Computed values

PET-OMat-S (machine-learned potential) predicts that rhombohedral In$_{2}$ClBr [R$\bar{3}$m] has a G$_{H}$ of 5.27 GPa, a Hill Young's modulus E$_{H}$ of 14.32 GPa, a single-crystal elastic constant C11 of 23.91 GPa, a single-crystal elastic constant C12 of 12.38 GPa, a single-crystal elastic constant C13 of 15.09 GPa and a single-crystal elastic constant C33 of 20.32 GPa.
DFT (PBEsol) gives cubic lead selenide PbSe [Fm$\bar{3}$m] (with the lattice vectors of PbS) a G$_{H}$ of 36.18 GPa, a Hill Young's modulus E$_{H}$ of 94.64 GPa, a single-crystal elastic constant C11 of 213.3 GPa, a single-crystal elastic constant C12 of 16.57 GPa, a single-crystal elastic constant C44 of 15.66 GPa and a Voigt-Reuss-Hill Poisson ratio ν$_{VRH}$ of 0.308. Experiment gives unstrained PbSe (Fm-3m) a shear modulus of 26.2 GPa (isotropic average of measured elastic constants), a Young's modulus of 65.2 GPa (300 K, from measured sound speeds, ultrasonic pulse-echo), a C12 of 19.3 GPa (300 K) and a Poisson's ratio of 0.29 (300 K, ultrasonic pulse-echo). Experiment gives unstrained PbSe (cubic, Fm-3m) a C11 of 124 GPa. Experiment gives unstrained PbSe (rock salt, Fm-3m) a C44 of 16.42 GPa (195.8 K).
SevenNet-0 (machine-learned potential) gives HfTaO4 [P-4m2] a G$_{H}$ of 54.05 GPa, a Hill Young's modulus E$_{H}$ of 147.2 GPa, a single-crystal elastic constant C11 of 292.4 GPa, a single-crystal elastic constant C12 of 222.4 GPa, a single-crystal elastic constant C13 of 89.28 GPa and a single-crystal elastic constant C33 of 253.4 GPa.
PW91 predicts that CuBiPCl [Pmn21] has a G$_{H}$ of 10.65 GPa, a Hill Young's modulus E$_{H}$ of 28.36 GPa, a Voigt-Reuss-Hill Poisson ratio ν$_{VRH}$ of 0.331, a longitudinal wave velocity of the polycrystalline aggregate of 2.698 km s⁻¹ and a polycrystalline transverse sound velocity of 1.356 km s⁻¹.
Stillinger-Weber (force field) gives Hg2SSe [P3m1] a G$_{H}$ of 21.30 GPa, a Hill Young's modulus E$_{H}$ of 57.09 GPa, a single-crystal elastic constant C11 of 89.76 GPa, a single-crystal elastic constant C12 of 46.85 GPa, a single-crystal elastic constant C13 of 42.13 GPa and a single-crystal elastic constant C33 of 93.57 GPa.
MACE-MPA-0 (machine-learned potential) gives rhombohedral TiHf$_{3}$C$_{3}$N [R3m] a G$_{H}$ of 188.4 GPa, a Hill Young's modulus E$_{H}$ of 458.7 GPa, a single-crystal elastic constant C11 of 535.0 GPa, a single-crystal elastic constant C12 of 147.5 GPa, a single-crystal elastic constant C13 of 139.5 GPa and a single-crystal elastic constant C33 of 510.5 GPa.
DFT (PBEsol) gives cubic perovskite GeTiO$_{3}$ a G$_{H}$ of 88.71 GPa, a Hill Young's modulus E$_{H}$ of 231.3 GPa, a single-crystal elastic constant C11 of 344.1 GPa, a single-crystal elastic constant C12 of 123.0 GPa and a single-crystal elastic constant C44 of 76.53 GPa.
PET-MAD-S 1.6 (machine-learned potential) predicts that tetragonal copper mercury titanium telluride Cu$_{2}$HgTiTe$_{4}$ [I$\bar{4}$2m] has a G$_{H}$ of 12.65 GPa, a Hill Young's modulus E$_{H}$ of 35.09 GPa, a single-crystal elastic constant C11 of 60.91 GPa, a single-crystal elastic constant C12 of 45.88 GPa, a single-crystal elastic constant C13 of 46.77 GPa and a single-crystal elastic constant C33 of 65.48 GPa.
MACE-MPA-0 (machine-learned potential) predicts that Mg2In2O5 [P63/mmc] has a G$_{H}$ of 41.86 GPa, a Hill Young's modulus E$_{H}$ of 112.7 GPa, a single-crystal elastic constant C11 of 192.4 GPa, a single-crystal elastic constant C12 of 133.9 GPa, a single-crystal elastic constant C13 of 68.54 GPa and a single-crystal elastic constant C33 of 186.4 GPa.
PET-MAD-S 1.6+D3(BJ) (machine-learned potential) gives cubic Ga$_{4}$SbAs$_{3}$ [P$\bar{4}$3m] a G$_{H}$ of 38.37 GPa, a Hill Young's modulus E$_{H}$ of 95.27 GPa, a single-crystal elastic constant C11 of 96.53 GPa, a single-crystal elastic constant C12 of 43.92 GPa, a single-crystal elastic constant C44 of 49.41 GPa and a Voigt-Reuss-Hill Poisson ratio ν$_{VRH}$ of 0.242.
PET-MAD-S 1.6 (machine-learned potential) gives tetragonal titanium tin nitride TiSn$_{2}$N$_{4}$ [I$\bar{4}$2d] a G$_{H}$ of 48.92 GPa, a Hill Young's modulus E$_{H}$ of 131.6 GPa, a single-crystal elastic constant C11 of 168.7 GPa, a single-crystal elastic constant C12 of 129.5 GPa, a single-crystal elastic constant C13 of 120.3 GPa and a single-crystal elastic constant C33 of 196.3 GPa.
PET-OMat-S (machine-learned potential) predicts that trigonal intermetallic TiNb$_{3}$Rh$_{6}$Al$_{2}$ [P$\bar{3}$m1] has a G$_{H}$ of 16.94 GPa, a Hill Young's modulus E$_{H}$ of 49.35 GPa, a single-crystal elastic constant C11 of 246.8 GPa, a single-crystal elastic constant C12 of 207.3 GPa, a single-crystal elastic constant C13 of 130.0 GPa and a single-crystal elastic constant C33 of 287.2 GPa.